Computed values

hexagonal CrSi₂; GW (G0W0 from PBE); calculated smallest direct gap 0.648 eV [observed: smallest direct gap = 0.67 eV (optical absorption)]
B2 LuAu (Pm3̄m), +3% biaxial strain in the (001) plane, other dimensions held; GGA-PBEsol (remark: doubtful); energy relative to the unstrained cell 21.89 meV/atom
LaBi2FeO6 (R3); GGA-PBE (remark: doubtful); hole mass (harmonic mean over directions) 2.131 m_e
CuPt-ordered GaAlAs2 (R3m); GGA-PBEsol; calculated smallest direct gap 0.811 eV
orthorhombic Ga₄P₃As (Amm2), +2.25% uniaxial strain along [100], other dimensions held; GFN1-xTB (tight binding); energy relative to the unstrained cell 4.067 meV/atom; uniaxial stress, positive in tension 2.495 GPa
ZrGeO4 (P-4m2); GGA-PBEsol; volume 10.5 Å³/atom [observed: ZrGeO4 (I41/a): volume = 10.41 Å³/atom (diffraction)]
WMoTe₄, atomically thin sheet; LDA; electron affinity 3.86 eV
trigonal CaAgGaSb₂ (P3m1), +2% biaxial strain in the (0001) plane; LDA; density of states within about 0.2 eV of the Fermi level 0.300 states/eV per atom
tetragonal RuS₂ (P4₂/mnm); GGA-PBEsol; density of states within about 0.2 eV of the Fermi level 0.364 states/eV per atom; Drude plasma energy (mean over directions) 2.823 eV; Drude plasma energy (in the basal plane) 2.999 eV; Drude plasma energy (along c) 2.433 eV; resistivity times mean free path, ρλ (mean over directions) 24.54 10⁻¹⁶ Ω m²; resistivity times mean free path, ρλ (in the basal plane) 22.38 10⁻¹⁶ Ω m²
trigonal InGa₂Al₃N₆ (P3m1), -2% uniaxial strain along [0001]; GGA-PBEsol; volume 11.4 Å³/atom
orthorhombic Hf₂Zr₂CN₃ (Imm2); PET-OMAD-S (machine-learned potential); shear modulus (Hill average) 152.6 GPa; Young's modulus (Hill average) 378.4 GPa
plattnerite (PbO₂); GGA-PBE (remark: without LO-TO splitting); highest zone-center phonon 579 cm-1 [observed: highest zone-centre phonon = 653 cm⁻¹ (Raman)]
MgHf2O5 (Cmcm), at 2.5 GPa; GGA-PBEsol; longest distance from O to its first shell of neighbours 2.242 Å; change in volume -1.506 %
rhombohedral BaSrF₂I₂ (R3̄m); PET-MAD-S 1.6+D3(BJ) (machine-learned potential); volume 31.1 Å³/atom
orthorhombic BaAl₂HfO₆ (Imm2); MACE-MPA-0 (machine-learned potential); volume 11.3 Å³/atom
LiYPCl (R3m), +2.25% biaxial strain in the (0001) plane, other dimensions held; PBE+D3(BJ); electron effective mass 0.88 m_e